Relaxed structures from a DFT study of Ag on Sb's site in Sb2S3 (Pnma)

They can include metastable forms and reference structures, such as a clean host or a free molecule. Learned potentials proposed many of the starting structures, and made any amorphous part.

A periodic cell (1 Ag, 72 S and 47 Sb atoms, charge -4), relaxed in r2SCAN+rVV10:
120
Lattice="0 11.4668 -11.2231 0 -11.4668 -11.2231 -11.522 0 -11.2231" pbc="T T T"
Sb -9.553 -1.118 -28.171
Sb -11.406 -4.531 -27.203
S -7.657 1.425 -27.013
S -7.685 -2.228 -26.552
S -11.476 -2.181 -26.446
Sb -9.562 2.669 -25.958
S -9.569 -5.097 -25.54
S -9.622 6.263 -25.529
S -9.65 0.531 -24.311
S -5.784 0.485 -24.234
Sb -6.208 -2.675 -23.564
Sb -9.137 -2.532 -23.597
S -7.683 3.443 -23.536
S -11.5 -8.008 -23.376
S -11.495 7.175 -22.795
S -7.644 7.194 -22.819
S -7.739 -4.37 -22.595
Sb -7.706 1.163 -22.588
Sb -11.481 -10.275 -22.372
Sb -3.729 1.21 -22.364
Sb -9.639 4.546 -21.786
Sb -5.718 4.561 -21.666
Sb -9.64 -6.891 -21.518
S -1.957 -1.432 -21.412
S -9.597 10.007 -21.441
S -9.589 -1.452 -21.321
S -5.851 -1.464 -21.312
S -9.611 2.322 -20.754
S -5.767 2.28 -20.756
S -9.574 -9.213 -20.661
S -1.93 2.261 -20.697
Sb -3.755 -2.64 -20.141
Sb -11.453 8.917 -20.059
Sb -7.66 8.956 -20.1
S -11.506 5.228 -19.98
S -7.659 5.211 -19.986
S -3.831 -6.273 -19.93
S -3.859 5.216 -19.894
S -7.668 -6.288 -19.844
Sb -7.665 -2.665 -19.847
S -3.898 -0.514 -18.673
S -0.032 -0.444 -18.722
S -7.657 11.03 -18.722
S -11.489 -0.607 -18.627
S -7.715 -0.534 -18.59
Sb -11.51 3.184 -18.505
Sb -7.713 3.188 -18.486
Sb -3.889 3.212 -18.308
Sb -7.6 -8.291 -18.237
S -9.621 8.135 -18.051
S -1.915 -3.384 -17.96
Ag -0.043 3.322 -18.021
S -5.721 8.12 -18.034
S -5.786 -3.43 -17.899
S -9.583 -3.497 -17.806
S -1.867 -7.183 -17.17
S -9.612 4.266 -17.211
S -5.627 -7.177 -17.108
S -5.875 4.265 -17.148
S -9.309 -7.147 -16.933
Sb -9.695 -1.195 -16.861
Sb -5.686 -1.18 -16.879
Sb -1.84 -1.142 -16.94
S -2.246 4.363 -16.934
Sb -5.75 10.301 -16.884
Sb -7.754 -4.582 -16.031
Sb -3.742 -4.566 -15.995
S -0.026 1.61 -16.02
Sb -7.695 6.801 -15.929
Sb -3.983 6.902 -15.94
S -11.489 1.422 -15.782
S -7.704 1.425 -15.769
S -3.88 1.425 -15.79
S -3.781 -10.026 -15.74
S -3.808 -2.259 -15.159
S -3.927 9.264 -15.147
S -7.655 -2.314 -15.031
Sb -1.969 2.67 -14.711
Sb -1.882 -8.95 -14.459
Sb -9.604 2.534 -14.524
Sb -5.804 2.55 -14.496
Sb -5.691 -8.933 -14.433
S -5.65 -5.23 -14.312
S -1.814 -5.149 -14.306
S -5.883 6.347 -14.262
S -2.045 6.321 -14.271
S -1.905 0.574 -13.092
S -5.749 0.529 -13.001
S -9.6 0.557 -12.956
S -1.861 -10.947 -12.95
Sb -5.736 -3.176 -12.839
Sb -9.583 -3.149 -12.821
Sb -1.889 -3.115 -12.584
Sb -1.984 8.338 -12.574
S -3.838 -8.076 -12.303
S -3.859 3.486 -12.255
S -0.001 3.499 -12.273
S -7.66 3.431 -12.206
S -3.844 -4.292 -11.536
Sb -0.046 1.185 -11.382
S -0.192 -4.316 -11.339
Sb -3.837 1.194 -11.304
S -3.691 7.157 -11.34
Sb -7.71 1.194 -11.15
Sb -5.791 4.55 -10.48
Sb -1.963 4.604 -10.5
Sb -1.797 -6.854 -10.369
S -5.696 -1.441 -10.198
S -1.87 -1.431 -10.213
S -5.728 2.281 -9.511
S -1.919 2.314 -9.517
Sb -0.078 -2.726 -9.056
Sb -3.889 -2.55 -8.85
S -0.004 -6.397 -8.622
S -3.737 -0.483 -7.445
Sb -3.768 3.182 -7.189
S -1.932 -3.479 -6.591
Sb -1.957 -1.189 -5.651
Sb -0.178 -4.575 -4.813
S -0.019 -2.309 -3.879

A periodic cell (1 Ag, 36 S and 23 Sb atoms, charge -4), relaxed in r2SCAN+rVV10 with forces of up to 0.14 eV/Å left:
60
Lattice="0 0 -11.2231 0 -11.4668 0 -11.522 0 0" pbc="T T T"
Sb -5.806 -7.014 -10.553
Sb -1.91 -6.963 -10.472
Sb -9.739 -6.814 -10.497
S -9.601 -1.469 -10.211
S -5.749 -1.527 -10.175
S -1.969 -1.519 -10.117
S -5.84 -9.253 -9.562
S -1.961 -9.252 -9.559
S -9.662 -9.214 -9.6
Sb -11.434 -2.789 -8.992
Sb -7.718 -2.659 -8.904
S -0.059 -6.353 -8.81
S -3.863 -6.362 -8.743
S -7.763 -6.301 -8.736
Sb -3.891 -2.703 -8.722
S -11.49 -0.623 -7.524
S -7.682 -0.561 -7.498
S -3.851 -0.575 -7.467
Sb -3.897 -8.385 -7.194
Sb -7.754 -8.29 -7.152
S -5.791 -3.451 -6.759
Ag -11.516 -7.724 -6.695
S -9.552 -3.502 -6.666
S -1.889 -3.496 -6.741
S -5.788 -7.263 -5.984
S -2.261 -7.246 -5.771
S -9.316 -7.144 -5.685
Sb -9.614 -1.221 -5.742
Sb -5.766 -1.235 -5.66
Sb -1.855 -1.231 -5.732
S -0.055 -9.956 -4.777
Sb -3.785 -4.674 -4.727
Sb -7.648 -4.575 -4.717
Sb -0.052 -4.579 -4.72
S -7.753 -10.118 -4.584
S -3.897 -10.146 -4.634
S -3.823 -2.26 -4.079
S -0.011 -2.23 -3.989
S -7.645 -2.238 -3.931
Sb -2.01 -8.88 -3.562
Sb -9.646 -8.92 -3.414
Sb -5.818 -9.011 -3.279
S -9.605 -5.152 -3.051
S -1.921 -5.138 -3.097
S -5.67 -5.171 -3.041
S -1.952 -10.982 -1.851
S -9.688 -10.973 -1.841
S -5.794 -11.038 -1.841
Sb -9.548 -3.146 -1.346
Sb -5.486 -2.917 -1.282
S -7.685 -8.09 -1.15
Sb -2.479 -2.49 -1.178
S -3.935 -8.096 -1.109
S -0.056 -8.021 -1.083
S -7.661 -4.321 -0.257
S -3.846 -4.416 -0.172
S -11.298 -4.318 -0.159
Sb -3.845 -10.383 -0.14
Sb -0.038 -10.27 -0.055
Sb -7.852 -10.283 -0.018

A periodic cell (1 Ag, 72 S and 47 Sb atoms, charge -4), relaxed in r2SCAN+rVV10:
120
Lattice="0 11.4668 -11.2231 0 -11.4668 -11.2231 -11.522 0 -11.2231" pbc="T T T"
Ag -11.48 3.428 -29.256
Sb -9.514 -1.154 -28.146
Sb -11.355 -4.548 -27.254
S -7.678 1.411 -26.982
S -11.481 -2.264 -26.366
S -7.609 -2.212 -26.408
Sb -9.572 2.643 -25.881
S -9.491 -5.166 -25.523
S -9.65 6.314 -25.509
S -9.657 0.553 -24.288
S -5.772 0.489 -24.208
Sb -9.537 -3.152 -23.825
Sb -5.315 -2.646 -23.565
S -7.673 3.451 -23.51
S -11.502 -8.041 -23.438
S -7.604 7.153 -22.766
S -11.301 7.146 -22.579
S -7.863 -4.327 -22.537
Sb -7.755 1.199 -22.492
Sb -3.789 1.171 -22.44
Sb -11.465 -10.251 -22.338
Sb -5.751 4.545 -21.694
Sb -9.663 4.598 -21.731
Sb -9.617 -6.846 -21.557
S -9.578 -1.425 -21.415
S -9.584 10.024 -21.415
S -5.721 -1.468 -21.308
S -1.941 -1.467 -21.315
S -9.59 -9.207 -20.679
S -9.594 2.303 -20.741
S -5.79 2.276 -20.746
S -1.902 2.27 -20.698
Sb -7.757 -2.662 -20.195
Sb -11.409 8.804 -20.2
S -7.644 5.219 -19.957
Sb -7.591 8.916 -20.049
S -11.513 -6.305 -19.9
S -7.691 -6.293 -19.857
S -3.837 -6.277 -19.904
S -11.493 5.203 -19.933
S -3.825 5.182 -19.911
Sb -3.832 -2.661 -19.789
S -11.453 -0.499 -18.662
S -0.004 -0.538 -18.681
S -7.7 10.999 -18.685
S -7.646 -0.549 -18.643
S -3.814 -0.498 -18.612
Sb -7.707 3.187 -18.466
Sb -11.483 3.172 -18.435
Sb -3.882 3.165 -18.337
Sb -7.632 -8.29 -18.246
S -5.773 8.107 -17.994
S -9.588 -3.456 -17.858
S -5.712 -3.439 -17.89
S -1.912 -3.436 -17.882
S -9.574 8.045 -17.897
S -1.864 -7.198 -17.155
S -9.595 4.286 -17.162
S -5.84 4.257 -17.159
S -5.656 -7.194 -17.11
S -2.206 4.305 -16.991
S -9.295 -7.122 -16.915
Sb -9.643 -1.189 -16.869
Sb -5.851 -1.185 -16.865
Sb -1.816 -1.149 -16.925
Sb -5.69 10.301 -16.864
Sb -7.827 -4.594 -16.038
Sb -3.814 -4.572 -16.031
S -0.01 1.624 -16.007
Sb -3.814 6.793 -15.951
Sb -7.508 6.91 -15.966
S -3.802 -10.022 -15.757
S -11.48 1.425 -15.754
S -7.668 1.432 -15.759
S -3.852 1.415 -15.799
S -3.833 9.244 -15.282
S -7.656 -2.265 -15.128
S -3.823 -2.318 -15.075
Sb -1.959 2.709 -14.758
Sb -1.886 -8.951 -14.467
Sb -9.587 2.515 -14.451
Sb -5.776 2.541 -14.496
Sb -5.716 -8.938 -14.437
S -5.746 -5.236 -14.319
S -1.852 -5.211 -14.338
S -5.681 6.343 -14.287
S -1.973 6.383 -14.287
S -1.898 0.593 -13.081
S -1.891 -10.96 -12.957
S -5.721 0.522 -12.995
S -9.573 0.525 -12.939
Sb -5.724 -3.198 -12.836
Sb -1.897 -3.166 -12.836
Sb -9.591 -3.149 -12.592
S -3.848 -8.082 -12.297
Sb -2.372 8.844 -12.345
S -7.637 3.424 -12.222
S -3.833 3.48 -12.208
S -0.014 3.515 -12.227
S -3.797 -4.281 -11.576
S -0.013 -4.293 -11.566
Sb -0.026 1.177 -11.376
S -3.839 7.074 -11.37
Sb -3.81 1.165 -11.313
Sb -7.695 1.203 -11.14
Sb -1.925 4.556 -10.489
Sb -5.772 4.537 -10.447
Sb -1.818 -6.885 -10.344
S -5.73 -1.452 -10.185
S -1.873 -1.448 -10.205
S -5.728 2.273 -9.48
S -1.908 2.314 -9.486
Sb -0.022 -2.555 -8.868
Sb -3.807 -2.519 -8.899
S -3.789 -0.472 -7.461
Sb -3.785 3.166 -7.18
S -1.855 -3.392 -6.725
Sb -1.927 -1.163 -5.649
Sb -0.133 -4.545 -4.755
S -0.015 -2.225 -3.93

A periodic cell (1 Ag, 72 S and 47 Sb atoms, charge -1, atomic moments summing to 0.7 μB), relaxed in r2SCAN+rVV10:
120
Lattice="0 11.4668 -11.2231 0 -11.4668 -11.2231 -11.522 0 -11.2231" pbc="T T T"
Sb -9.601 -1.139 -28.107
S -7.624 1.447 -27.023
S -7.686 -2.276 -26.333
Sb -9.542 2.642 -25.837
S -9.61 -5.204 -25.564
S -9.592 6.282 -25.532
S -9.643 0.538 -24.372
S -5.746 0.496 -24.228
Sb -9.62 -3.188 -24.032
Sb -5.79 -3.189 -24.039
S -7.681 3.441 -23.54
S -7.705 -4.287 -22.763
S -7.675 7.196 -22.772
Sb -7.679 1.178 -22.55
Sb -3.796 1.179 -22.387
Sb -9.608 4.555 -21.756
Sb -5.729 4.54 -21.732
Sb -9.671 -6.923 -21.525
S -1.935 -1.462 -21.387
S -9.621 -1.433 -21.411
S -5.79 -1.437 -21.386
S -9.596 10.005 -21.387
S -9.622 2.3 -20.787
S -5.826 2.263 -20.778
S -9.611 -9.225 -20.646
S -1.934 2.237 -20.645
Sb -7.695 -2.543 -20.149
Sb -3.86 -2.548 -20.114
Sb -7.665 8.922 -20.112
S -3.839 -6.257 -19.994
S -7.705 5.213 -19.995
S -7.654 -6.289 -19.923
S -3.89 5.175 -19.924
S -7.713 -0.529 -18.61
S -3.853 -0.512 -18.62
S -0.003 -0.503 -18.634
S -7.679 10.957 -18.617
Sb -7.758 3.218 -18.456
Sb -7.593 -8.284 -18.293
Sb -3.948 3.18 -18.297
S -5.768 -3.43 -17.859
S -1.926 -3.407 -17.86
S -5.767 8.037 -17.854
S -9.604 8.06 -17.859
S -9.613 -3.463 -17.811
Ag -0.013 3.559 -17.848
S -1.892 -7.152 -17.189
S -9.649 4.317 -17.189
S -5.645 -7.159 -17.149
S -5.894 4.313 -17.149
S -9.293 -7.107 -16.999
S -2.252 4.359 -17.003
Sb -1.926 -1.139 -16.889
Sb -9.6 -1.174 -16.849
Sb -5.779 -1.178 -16.85
Sb -5.749 10.29 -16.845
Sb -7.715 -4.566 -16.071
Sb -3.855 -4.548 -16.082
Sb -0.002 -4.542 -16.075
Sb -7.669 6.918 -16.083
Sb -3.812 6.897 -16.07
S -0.012 1.74 -16.039
S -3.796 -10.037 -15.785
S -7.752 1.428 -15.786
S -3.921 1.445 -15.796
S -7.676 -2.272 -15.085
S -3.847 -2.275 -15.111
S -0.006 -2.275 -15.1
S -3.859 9.192 -15.083
Sb -2.009 2.64 -14.612
Sb -5.698 -8.95 -14.483
Sb -1.904 -8.965 -14.469
Sb -9.645 2.5 -14.469
Sb -5.854 2.513 -14.483
S -5.74 -5.215 -14.322
S -1.922 -5.205 -14.342
S -5.794 6.25 -14.319
S -1.937 6.28 -14.308
S -1.898 0.538 -13.145
S -5.801 0.495 -13.003
S -1.911 -10.957 -12.949
S -9.631 0.509 -12.949
Sb -5.755 -3.189 -12.817
Sb -1.925 -3.19 -12.808
Sb -9.599 -3.148 -12.787
Sb -1.945 8.317 -12.787
S -3.866 3.437 -12.317
S -0.011 3.471 -12.332
S -3.822 -8.046 -12.207
S -0.013 -8.046 -12.166
S -7.725 3.423 -12.205
S -0.007 -4.295 -11.554
S -0.007 7.203 -11.559
S -3.835 -4.289 -11.541
S -3.864 7.194 -11.547
Sb -0.012 1.171 -11.432
Sb -3.876 1.175 -11.323
Sb -7.76 1.183 -11.161
Sb -0.015 -10.281 -11.133
Sb -5.812 4.538 -10.507
Sb -1.938 4.554 -10.534
Sb -1.868 -6.926 -10.3
S -5.741 -1.439 -10.166
S -1.912 -1.432 -10.191
S -5.716 2.262 -9.55
S -1.92 2.298 -9.567
Sb -3.831 -2.542 -8.929
Sb -0.002 -2.541 -8.936
Sb -0.001 8.918 -8.889
S -0.013 5.217 -8.791
S -0.011 -6.351 -8.571
S -3.823 -0.531 -7.385
S -0.008 -0.543 -7.381
Sb -0.008 3.213 -7.26
Sb -3.778 3.211 -7.234
S -1.924 -3.466 -6.584
Sb -1.929 -1.177 -5.623
Sb 0.001 -4.556 -4.847
S -0.011 1.419 -4.555
S -0.006 -2.302 -3.86

A periodic cell (1 Ag, 36 S and 23 Sb atoms, charge +1, atomic moments summing to 0.7 μB), relaxed in r2SCAN+rVV10 with forces of up to 0.10 eV/Å left:
60
Lattice="0 0 -11.2231 0 -11.4668 0 -11.522 0 0" pbc="T T T"
Sb -3.839 -10.246 -11.177
Sb -1.955 -6.855 -10.572
Sb -5.879 -6.864 -10.428
Sb -9.656 -7.01 -10.189
S -9.641 -1.461 -10.177
S -5.824 -1.432 -10.188
S -1.967 -1.404 -10.186
S -1.977 -9.146 -9.59
S -5.64 -9.169 -9.487
S -9.797 -9.216 -9.183
Sb -7.722 -2.551 -8.911
Sb -3.885 -2.483 -8.891
Sb -0.066 -2.503 -8.912
S -3.871 -6.182 -8.798
S -7.618 -6.296 -8.635
S -0.483 -6.119 -8.458
Sb -3.654 -8.234 -7.465
S -7.714 -0.552 -7.371
S -3.885 -0.478 -7.366
S -0.027 -0.474 -7.369
Sb -7.493 -8.349 -7.008
Ag -10.958 -9.164 -6.926
S -1.213 -7.171 -6.838
S -9.631 -3.454 -6.63
S -5.777 -3.451 -6.616
S -1.943 -3.37 -6.638
S -9.356 -7.265 -5.851
S -5.559 -7.201 -5.924
Sb -9.625 -1.196 -5.601
Sb -5.822 -1.184 -5.624
Sb -1.964 -1.139 -5.603
Sb -7.753 -4.598 -4.885
Sb -3.915 -4.554 -4.873
Sb -0.055 -4.566 -4.876
S -7.647 -10.078 -4.605
S -11.436 -9.971 -4.59
S -3.84 -9.957 -4.462
S -7.73 -2.317 -3.884
S -3.86 -2.296 -3.87
S -0.036 -2.303 -3.881
Sb -5.768 -8.859 -3.352
Sb -9.531 -8.832 -3.448
Sb -1.972 -8.866 -3.094
S -1.938 -5.259 -3.12
S -9.638 -5.224 -3.129
S -5.782 -5.208 -3.136
S -9.582 -10.917 -1.793
S -1.819 -10.946 -1.799
S -5.912 -10.855 -1.729
Sb -9.622 -3.236 -1.558
Sb -5.773 -3.195 -1.59
Sb -1.93 -3.241 -1.592
S -3.825 -8.064 -1.171
S -11.488 -8.006 -0.979
S -7.884 -7.948 -0.739
S -7.677 -4.327 -0.321
S -3.855 -4.292 -0.327
S -0.018 -4.328 -0.272
Sb -7.748 -10.354 -0.065
Sb -11.492 -10.294 -0.037

A periodic cell (1 Ag, 36 S and 23 Sb atoms), relaxed in r2SCAN+rVV10 with forces of up to 0.14 eV/Å left:
60
Lattice="0 0 -11.2231 0 -11.4668 0 -11.522 0 0" pbc="T T T"
Sb -3.804 -10.261 -11.179
Sb -5.758 -6.919 -10.527
Sb -9.453 -7.083 -10.416
Sb -1.969 -6.924 -10.203
S -9.64 -1.455 -10.189
S -5.814 -1.427 -10.179
S -1.938 -1.442 -10.208
S -5.742 -9.221 -9.603
S -1.938 -9.284 -9.502
S -9.703 -9.298 -9.447
Sb -7.704 -2.545 -8.892
Sb -3.877 -2.497 -8.885
Sb -0.04 -2.529 -8.917
S -3.963 -6.283 -8.751
S -7.637 -6.327 -8.747
S -0.716 -6.452 -7.93
S -7.716 -0.528 -7.386
S -3.855 -0.481 -7.385
S -0.013 -0.506 -7.384
Sb -3.839 -8.331 -7.181
Ag -11.007 -8.858 -7.136
Sb -7.635 -8.302 -7.014
S -5.766 -3.406 -6.662
S -9.61 -3.43 -6.608
S -1.944 -3.371 -6.612
S -1.855 -6.998 -6.275
S -5.666 -7.109 -5.942
S -9.356 -7.157 -5.802
Sb -9.624 -1.163 -5.605
Sb -5.826 -1.169 -5.615
Sb -1.949 -1.11 -5.633
Sb -7.745 -4.58 -4.879
Sb -3.863 -4.51 -4.869
Sb -0.015 -4.527 -4.867
S -11.476 -9.889 -4.687
S -7.613 -10.028 -4.636
S -3.838 -9.847 -4.632
S -7.697 -2.274 -3.886
S -3.864 -2.251 -3.85
S -0.018 -2.266 -3.884
Sb -9.581 -8.852 -3.422
Sb -5.739 -8.837 -3.412
Sb -1.808 -8.854 -3.132
S -9.617 -5.172 -3.122
S -5.764 -5.199 -3.117
S -1.925 -5.201 -3.142
S -9.552 -10.959 -1.883
S -1.91 -10.954 -1.867
S -5.812 -10.836 -1.818
Sb -5.757 -3.202 -1.606
Sb -1.904 -3.213 -1.553
Sb -9.602 -3.168 -1.545
S -11.517 -8.093 -1.145
S -3.754 -8.012 -1.012
S -7.824 -7.984 -0.901
S -11.498 -4.312 -0.312
S -7.682 -4.297 -0.316
S -3.828 -4.294 -0.318
Sb -7.656 -10.391 -0.108
Sb -11.463 -10.344 -0.133

A periodic cell (1 Ag, 72 S and 47 Sb atoms), relaxed in r2SCAN+rVV10:
120
Lattice="0 11.4668 -11.2231 0 -11.4668 -11.2231 -11.522 0 -11.2231" pbc="T T T"
S -11.518 -0.487 -29.838
Ag -10.982 2.686 -29.58
Sb -9.613 -1.123 -28.066
Sb -11.517 -4.505 -27.283
S -11.449 1.644 -27.22
S -7.559 1.445 -27.011
S -7.698 -2.26 -26.297
S -11.52 -2.229 -26.327
Sb -9.516 2.7 -25.987
S -9.629 -5.183 -25.53
S -9.57 6.266 -25.488
S -9.571 0.544 -24.356
S -5.711 0.5 -24.209
Sb -5.802 -3.215 -23.984
Sb -9.63 -3.202 -23.931
S -7.655 3.418 -23.507
S -11.467 -8.05 -23.347
S -7.739 -4.323 -22.691
S -11.509 7.198 -22.74
S -7.641 7.201 -22.731
Sb -11.445 1.131 -22.647
Sb -7.698 1.111 -22.592
Sb -11.486 -10.306 -22.389
Sb -3.795 1.175 -22.313
Sb -5.823 4.498 -21.833
Sb -9.595 4.568 -21.679
Sb -9.482 -7.085 -21.614
S -1.935 -1.468 -21.369
S -9.631 -1.437 -21.354
S -9.576 10.013 -21.36
S -5.804 -1.453 -21.349
S -9.632 2.272 -20.799
S -5.819 2.276 -20.738
S -9.63 -9.253 -20.503
S -1.989 2.183 -20.545
Sb -7.687 -2.543 -20.081
Sb -3.858 -2.533 -20.062
Sb -11.521 8.923 -20.096
Sb -7.656 8.941 -20.074
S -11.509 5.193 -19.984
S -7.727 5.199 -19.981
S -7.532 -6.308 -19.876
S -3.742 -6.263 -19.925
S -4.039 5.195 -19.907
S -7.717 -0.528 -18.553
S -3.859 -0.485 -18.592
S -7.652 10.971 -18.582
Sb -3.985 3.127 -18.411
Sb -11.499 3.209 -18.421
Sb -7.761 3.192 -18.435
Sb -7.477 -8.295 -18.202
S -5.752 -3.404 -17.826
S -1.919 -3.368 -17.841
S -5.751 8.049 -17.805
S -9.595 8.083 -17.847
S -9.602 -3.477 -17.737
S -2.067 4.448 -17.323
S -5.886 4.308 -17.157
S -5.538 -7.138 -17.065
S -1.831 -7.122 -17.129
S -9.634 4.316 -17.15
S -9.224 -7.134 -16.99
Sb -9.584 -1.189 -16.782
Sb -5.758 -1.156 -16.81
Sb -1.903 -1.112 -16.846
Sb -5.777 10.303 -16.795
Sb -7.708 -4.567 -16.025
Sb -3.838 -4.515 -16.025
Sb -7.684 6.931 -16.033
Sb -3.829 6.936 -16.038
S -7.738 1.45 -15.796
S -3.911 1.599 -15.811
S -3.745 -10.014 -15.728
S -11.504 1.444 -15.724
S -3.819 -2.238 -15.064
S -7.649 -2.27 -15.023
S -3.877 9.19 -14.996
Sb -5.837 2.618 -14.608
Sb -9.64 2.539 -14.452
Sb -5.664 -8.932 -14.438
Sb -1.87 -8.932 -14.407
Sb -1.865 2.609 -14.444
S -5.693 -5.204 -14.265
S -1.89 -5.183 -14.307
S -5.822 6.248 -14.283
S -1.941 6.244 -14.265
S -1.867 0.51 -13.159
S -5.846 0.625 -12.987
S -1.877 -10.937 -12.903
S -9.572 0.522 -12.921
Sb -9.578 -3.158 -12.754
Sb -5.723 -3.181 -12.771
Sb -1.896 -3.207 -12.727
Sb -1.941 8.289 -12.75
S -0.013 3.434 -12.364
S -3.773 3.445 -12.325
S -3.764 -8.026 -12.115
S -7.789 3.511 -12.03
S -3.795 -4.286 -11.474
S -0.005 -4.33 -11.462
S -3.877 7.178 -11.505
Sb -7.626 1.128 -11.194
Sb -3.798 1.23 -11.23
Sb -1.875 4.523 -10.599
Sb -5.66 4.614 -10.328
S -5.72 -1.414 -10.134
S -1.889 -1.401 -10.142
Sb -1.998 -6.92 -9.999
S -1.884 2.274 -9.593
S -5.622 2.259 -9.537
Sb -3.817 -2.498 -8.871
Sb -0.008 -2.526 -8.883
S -0.78 -6.549 -7.665
S -3.805 -0.506 -7.316
S -0.005 -0.548 -7.301
Sb -3.703 3.204 -7.121
S -1.934 -3.442 -6.498
Sb -1.929 -1.16 -5.546
Sb -0.004 -4.572 -4.777
S -0.004 -2.319 -3.781

A periodic cell (72 S and 48 Sb atoms), relaxed in r2SCAN+rVV10:
120
Lattice="0 11.4668 -11.2231 0 -11.4668 -11.2231 -11.522 0 -11.2231" pbc="T T T"
Sb -11.512 3.189 -29.658
Sb -9.604 -1.17 -28.099
S -11.521 1.435 -27.006
S -7.679 1.443 -27.01
S -7.682 -2.294 -26.336
Sb -9.599 2.534 -25.75
S -9.604 -5.212 -25.567
S -9.6 6.245 -25.563
S -9.594 0.524 -24.216
S -5.754 0.524 -24.228
Sb -9.603 -3.192 -24.049
Sb -5.762 -3.193 -24.041
S -11.515 -8.015 -23.459
S -11.516 3.447 -23.454
S -7.678 3.447 -23.461
S -7.684 -4.287 -22.779
S -7.678 7.176 -22.779
Sb -11.514 1.185 -22.462
Sb -7.681 1.187 -22.466
Sb -3.843 1.182 -22.496
Sb -9.601 -6.907 -21.73
Sb -9.589 4.579 -21.69
Sb -5.742 4.57 -21.705
S -9.604 -1.434 -21.411
S -5.765 -1.435 -21.41
S -1.919 -1.437 -21.409
S -9.598 10.029 -21.408
S -9.603 -9.164 -20.722
S -9.592 2.305 -20.713
S -5.752 2.307 -20.715
S -1.909 2.309 -20.709
Sb -11.518 -2.531 -20.152
Sb -3.836 -2.531 -20.151
Sb -7.68 -2.53 -20.146
Sb -11.518 8.931 -20.144
Sb -7.681 8.93 -20.147
S -7.683 -6.244 -19.953
S -11.516 -6.249 -19.943
S -3.836 -6.248 -19.947
S -11.519 5.219 -19.947
S -7.676 5.224 -19.944
S -3.833 5.218 -19.939
S -7.689 -0.516 -18.619
S -3.848 -0.515 -18.621
S -0.001 -0.513 -18.623
S -7.677 10.949 -18.621
Sb -7.671 -8.264 -18.434
Sb -11.512 3.196 -18.422
Sb -7.669 3.201 -18.428
Sb -3.829 3.192 -18.419
S -9.602 -3.442 -17.851
S -5.767 -3.435 -17.856
S -1.921 -3.433 -17.863
S -9.6 8.033 -17.863
S -5.759 8.029 -17.852
S -9.599 -7.177 -17.165
S -5.755 -7.171 -17.164
S -1.917 -7.177 -17.164
S -9.596 4.291 -17.161
S -5.754 4.296 -17.162
S -1.91 4.283 -17.157
Sb -9.603 -1.176 -16.865
Sb -5.758 -1.17 -16.871
Sb -1.921 -1.17 -16.873
Sb -5.765 10.296 -16.867
Sb -7.689 -4.563 -16.097
Sb -3.852 -4.559 -16.097
Sb -0.004 -4.56 -16.098
Sb -7.679 6.904 -16.096
Sb -3.841 6.903 -16.093
S -3.84 -10.016 -15.797
S -7.68 1.443 -15.795
S -3.833 1.446 -15.791
S -11.521 -2.303 -15.1
S -7.687 -2.298 -15.106
S -3.841 -2.291 -15.115
S -0.002 -2.292 -15.116
S -3.84 9.169 -15.103
Sb -1.926 -8.917 -14.551
Sb -5.762 -8.917 -14.517
Sb -9.604 2.538 -14.536
Sb -5.758 2.536 -14.527
Sb -1.914 2.543 -14.524
S -5.756 -5.214 -14.344
S -1.919 -5.21 -14.347
S -5.765 6.254 -14.341
S -1.92 6.251 -14.339
S -1.918 -10.931 -13.016
S -9.601 0.523 -13.008
S -5.757 0.522 -13.002
S -1.914 0.524 -12.996
Sb -9.604 -3.198 -12.83
Sb -5.764 -3.194 -12.82
Sb -1.924 -3.193 -12.825
Sb -1.921 8.274 -12.82
S -3.845 -8.015 -12.245
S -7.683 3.443 -12.238
S -3.836 3.441 -12.239
S -3.84 -4.286 -11.555
S -0.001 -4.283 -11.557
S -3.843 7.18 -11.552
S 0 7.179 -11.554
Sb 0 -10.286 -11.26
Sb -7.675 1.173 -11.251
Sb -3.822 1.175 -11.257
Sb -5.765 4.567 -10.465
Sb -1.915 4.571 -10.481
Sb -1.9 -6.886 -10.449
S -5.755 -1.44 -10.186
S -1.918 -1.435 -10.189
S -5.765 2.299 -9.487
S -1.917 2.303 -9.491
Sb -3.836 -2.534 -8.925
S -3.836 -0.519 -7.394
S -0.003 -0.521 -7.394
Sb -3.839 3.196 -7.209
S -1.916 -3.446 -6.623
Sb -1.925 -1.179 -5.64
Sb -0.004 -4.566 -4.871
S -0.001 1.446 -4.582

A periodic cell (36 S and 24 Sb atoms), relaxed in HSE06:
60
Lattice="0 0 -11.2231 0 -11.4668 0 -11.522 0 0" pbc="T T T"
Sb -9.595 -6.923 -10.469
Sb -5.754 -6.923 -10.469
Sb -1.913 -6.923 -10.469
S -9.621 -1.451 -10.153
S -5.781 -1.451 -10.153
S -1.94 -1.451 -10.153
S -9.601 -9.158 -9.492
S -5.76 -9.159 -9.492
S -1.92 -9.158 -9.492
Sb -7.698 -2.522 -8.898
Sb -3.857 -2.522 -8.898
Sb -0.017 -2.522 -8.898
S -11.517 -6.265 -8.739
S -7.676 -6.265 -8.739
S -3.835 -6.265 -8.739
S -7.69 -0.547 -7.362
S -3.849 -0.547 -7.362
S -0.008 -0.547 -7.362
Sb -11.503 -8.242 -7.2
Sb -7.663 -8.242 -7.2
Sb -3.822 -8.242 -7.2
S -9.6 -3.432 -6.599
S -5.76 -3.432 -6.599
S -1.919 -3.432 -6.599
S -9.582 -7.179 -5.942
S -5.741 -7.179 -5.942
S -1.9 -7.179 -5.942
Sb -9.61 -1.191 -5.633
Sb -5.769 -1.191 -5.633
Sb -1.928 -1.191 -5.633
Sb -11.514 -4.543 -4.854
Sb -7.674 -4.543 -4.854
Sb -3.833 -4.543 -4.854
S -7.701 -10.021 -4.546
S -3.861 -10.021 -4.546
S -0.02 -10.021 -4.546
S -7.683 -2.303 -3.889
S -3.842 -2.303 -3.888
S -0.001 -2.303 -3.888
Sb -9.62 -8.958 -3.288
Sb -5.78 -8.958 -3.288
Sb -1.939 -8.958 -3.288
S -9.593 -5.187 -3.125
S -5.753 -5.187 -3.125
S -1.912 -5.187 -3.125
S -9.607 -10.934 -1.748
S -5.766 -10.934 -1.748
S -1.926 -10.934 -1.748
Sb -9.585 -3.211 -1.59
Sb -5.744 -3.211 -1.59
Sb -1.904 -3.211 -1.59
S -7.682 -8.04 -0.995
S -3.841 -8.04 -0.995
S -0.001 -8.04 -0.995
S -11.502 -4.283 -0.335
S -7.662 -4.283 -0.335
S -3.821 -4.283 -0.335
Sb -7.689 -10.276 -0.018
Sb -3.848 -10.276 -0.018
Sb -0.007 -10.276 -0.018
